Calculated properties

Task: estimate the PBEsol result for trigonal TaHfN2 (space group #156) (on the lattice of TaNbN2).
Answer: computed band gap 0.00 eV

Experiment gives Ga2AlN3 (alloy, P63mc) a band gap of 4.09 eV (film, photoluminescence peak).
Q: What does HSE06@PBE give for trigonal Ga2AlN3 (space group #156) (-1% uniaxial strain along [11-20])?
A: The computed smallest direct gap is 3.666 eV.

Task: estimate the MACE-MPA-0 (machine-learned potential) result for orthorhombic ZrGeO4 (space group #65).
Answer: G_H 96.34 GPa, Hill-averaged Young's modulus 248.4 GPa, ν_VRH 0.289, longitudinal wave speed c_L in a polycrystal 7.707 km/s, transverse elastic wave velocity in the polycrystal 4.198 km/s and elastic-constant Debye temperature T_D 617.0 K

Q: What does PET-OMat-S (machine-learned potential) give for WVO4 (space group I-4m2) (remark: without LO-TO splitting)?
A: The highest-frequency Γ mode without LO–TO splitting is 630 cm-1.

Task: estimate the PBEsol result for ZrTiN2 (space group P4/mmm) (-1% uniaxial strain along [001]).
Answer: average volume per atom 10.6 Å³ per atom

Q: What does LDA give for antiperovskite Sc3AlC (space group Pm-3m) (remark: doubtful)?
A: The density of electronic states g(E) within roughly 0.2 eV on either side of the Fermi level is 0.236 states/eV per atom.

Measurements on unstrained HfO2 (phase not stated) find a band gap of 5.8 eV.
Task: estimate the HSE06@PBE result for HfO2 (space group C2/m) (+1.6% biaxial strain in the (100) plane).
Answer: computed band gap 6.61 eV

As measured, CoPt (P4/mmm) has an ordered moment of 1.7 μB (for Co, on a powder).
Q: What does MS2 give for tetragonal CoPt (space group #123) (on the lattice of PdPt)?
A: The density of electronic states g(E) within roughly 0.2 eV on either side of the Fermi level is 0.732 states/eV per atom, the mean carrier speed at the Fermi energy is 5.000 10⁵ m/s, the spin polarization near the Fermi level is -43.75 % and the maximum spin magnetic moment on a single atom is 2.130 μB.

Q: What does SevenNet-0 (machine-learned potential) give for W2Mo2Se5Te3 (space group P3m1) (remark: doubtful: it includes the strain energy of another functional's geometry)?
A: The formation energy is -0.46 eV atom⁻¹.

Q: What does B3LYP give for rhombohedral ordered AlP0.25As0.5Sb0.25 (space group #160)?
A: The computed band gap is 1.71 eV.

Measurements on InP (F-43m) find a band gap of 1.3 eV (p-type).
Q: What does HSE06 give for InP?
A: The computed smallest direct gap is 1.649 eV.

Q: What does PET-MAD-S 1.6 (machine-learned potential) give for trigonal In2B5AlN8 (space group #156)?
A: The wavenumber of the lowest-lying optical phonon at the Brillouin zone centre (negative if imaginary) is 53.89 cm-1.

Q: What does r2SCAN give for HgZn3S4 (space group Pm) (+3% biaxial strain in the (010) plane, other dimensions held)?
A: The wavenumber of the lowest-lying optical phonon at the Brillouin zone centre (negative if imaginary) is 35.07 cm-1.

Q: What does r2SCAN give for monoclinic BAl3N4 (space group #8)?
A: The directionally averaged hole effective mass (harmonic mean) is 0.815 m0.

Task: estimate the SCAN result for cubic Mo2Co (space group #225) (at 3 GPa).
Answer: density of electronic states g(E) within roughly 0.2 eV on either side of the Fermi level 1.133 states/eV per atom and mean carrier speed at the Fermi energy 3.532 10⁵ m/s

Q: What does MACE-MPA-0 (machine-learned potential) give for B2 RhMn?
A: The G_H is 77.64 GPa, the Hill-averaged Young's modulus is 205.3 GPa, the elastic stiffness constant C11 is 258.4 GPa, the elastic stiffness constant C12 is 158.9 GPa, the elastic stiffness constant C44 is 104.7 GPa and the ν_VRH is 0.322.

Experimentally, La2Hf2O7 (Fd-3m) has a density of 7.84 g/cm³ (pyrochlore) and a = 10.773 Å (cubic pyrochlore, 300 K, powder XRD Rietveld).
Task: estimate the PBEsol result for pyrochlore La2Hf2O7.
Answer: crystal density 8.071 g cm⁻³, average nearest-neighbor distance ⟨d_NN⟩ 2.148 angstrom, a 10.71 angstrom and ⟨d_NN⟩ (Hf site, 6-fold coordination) 2.084 angstrom

Q: What does PBE give for rhombohedral ordered In0.6Ga0.4Sb0.8As0.2 (space group #160)?
A: The crystal density is 5.316 g cm⁻³, the average nearest-neighbor distance ⟨d_NN⟩ is 2.723 angstrom, the a is 4.518 angstrom, the lattice constant c is 55.44 angstrom and the ⟨d_NN⟩ (Sb site, 4-fold coordination) is 2.803 angstrom.

Q: What does PBEsol give for orthorhombic In4Al2P3As3 (space group #25) (-3% biaxial strain in the (001) plane)?
A: The a is 4.000 angstrom, the lattice constant b is 4.017 angstrom, the lattice constant c is 18.07 angstrom, the crystal density is 4.751 g cm⁻³, the average nearest-neighbor distance ⟨d_NN⟩ is 2.474 angstrom and the smallest first-neighbour distance of phosphorus is 2.386 angstrom.

Task: estimate the EAM (force field) result for W3Mo2 (space group C2/m).
Answer: average volume per atom 15.9 Å³ per atom

Task: estimate the PBEsol result for PtS (space group P42/mmc).
Answer: wavenumber of the lowest-lying optical phonon at the Brillouin zone centre (negative if imaginary) 107.6 cm-1

Q: What does PBE give for trigonal LaY2TiO6 (space group #156)?
A: The formation energy is -3.16 eV atom⁻¹.

Q: What does PBEsol give for tetragonal Ba2BiTaO6 (space group #123) (at 2.5 GPa)?
A: The density of electronic states g(E) within roughly 0.2 eV on either side of the Fermi level is 0.102 states/eV per atom.

Task: estimate the PBEsol result for Nb4P2O (space group P-6m2).
Answer: formation energy -0.95 eV atom⁻¹

Q: What does rev-vdW-DF2 give for trigonal LaGe2SbTe5 (space group #156)?
A: The directionally averaged hole effective mass (harmonic mean) is 0.232 m0.

Q: What does PBEsol give for orthorhombic HfNiSi2 (space group #25) (at 10 GPa)?
A: The a is 3.678 angstrom, the lattice constant b is 12.60 angstrom, the lattice constant c is 4.698 angstrom, the crystal density is 8.950 g cm⁻³, the average nearest-neighbor distance ⟨d_NN⟩ is 2.400 angstrom and the smallest first-neighbour distance of silicon is 2.292 angstrom.

In the lab, WO3 (hexagonal, P6/mmm) shows an optical gap of 3.17 eV (nanostructure, hydrothermal nanosheet film grown with 20% ethanol, UV-Vis Tauc plot).
Task: estimate the PBE result for h-WO3 (space group #191).
Answer: computed band gap 0.66 eV

Task: estimate the PET-MAD-S 1.6 (machine-learned potential) result for trigonal In6PAs3Sb2 (space group #156) (-2.4% biaxial strain in the (0001) plane).
Answer: E_strained − E_unstrained 11.11 meV atom⁻¹ and mean in-plane stress σ_∥ (positive = tensile) -2.554 GPa

Task: estimate the CHGNet 0.3.0 (machine-learned potential) result for orthorhombic CaZrO2Se (space group #38).
Answer: wavenumber of the lowest-lying optical phonon at the Brillouin zone centre (negative if imaginary) -198.9 cm-1

Q: What does PET-OMat-S (machine-learned potential) give for NaAg4Sb2 (space group R-3m)?
A: The formation energy is -0.09 eV atom⁻¹.

Task: estimate the revTPSS result for cubic ordered ZnTe0.75Se0.25 (space group #215).
Answer: formation energy -0.41 eV atom⁻¹

Task: estimate the GW (G₀W₀@PBE) result for Ga4TeSe2S (space group P3m1).
Answer: computed band gap 1.11 eV